Calculated properties

Within PBEsol, Zn substituting for Al in AlP (I-4m2) (under -2% of biaxial strain in the (001) plane, 1 in 16) is found to have a length of lattice vector a of 3.790 Å, a cell length c of 5.590 Å, a mean distance between the dopant and its 4 nearest neighbours of 2.337 Å and a change in average atomic volume of -0.080 %.
tetragonal scheelite bismuth vanadate(001) surface (I4_1/a, no. 88) (film 5.9 angstroms in thickness) was studied in PET-MAD-S 1.6 (machine-learned potential), where its surface energy equals 0.39 J/m^2.
manganese aluminum boride MAB phase was studied in SevenNet-l3i5 (machine-learned potential), where its volume per atom equals 9.1 Å³/atom. When it is measured, the volume is 9.35 Å³/atom (diffraction).
Within MS2, the point defect V_Ti⁰ in TiLi5P3 (P-1, no. 2) (36-atom supercell) (remark: doubtful: the moment doesn't fit the electron count, so bands are partly filled on this k-mesh) is found to have a net spin magnetization integrated over the cell of 2.215 μB and a highest spin magnetic moment among all atomic sites of 0.480 μB.
GaW4S8 (F-43m, no. 216) was studied in PBE (remark: without LO-TO splitting), where its highest phonon wavenumber at q = 0 (without LO–TO splitting) equals 443 cm-1.
Cd2Mn3Te5 (R3m) was studied in PET-OMat-S (machine-learned potential) (remark: not the ground state), where its bulk modulus B_0 equals 35 GPa.
ordered Bi2Te1.5Se1.5 (R-3m, no. 166) was studied in PBE+D3(BJ) (remark: doubtful: the cell and its end members may not have kept one structure), where its mixing enthalpy with respect to R-3m Bi2Te3 and R-3m Bi2Se3 equals 8.398 meV atom⁻¹.
ordered SnS0.5Se0.5 (Pmc2_1, no. 26) was studied in PBE0@PBE, where its calculated minimum direct energy gap equals 1.863 eV.
Within PBE, a two-dimensional (2D) nanosheet of Bi2BaO4 is found to have an EA of 1.87 eV.
Within LDA, Ru2SrAs2(100) surface (I4/mmm, no. 139) (film 8.3 angstroms in thickness) (remark: doubtful: it includes the strain energy of another functional's geometry) is found to have a surface energy of 1.70 J/m^2.
Within SevenNet-l3i5 (machine-learned potential), the point defect F_O (site 4 of 6) in Zn2CdMg3O6 (P3m1, no. 156) (site fraction 1/18) is found to have a ΔE_sub of -0.39 eV.
ordered Sn0.5Ge0.5S0.5Se0.5 (P2_1/m, no. 11) was studied in LDA, where its electron effective mass m* equals 0.21 m₀.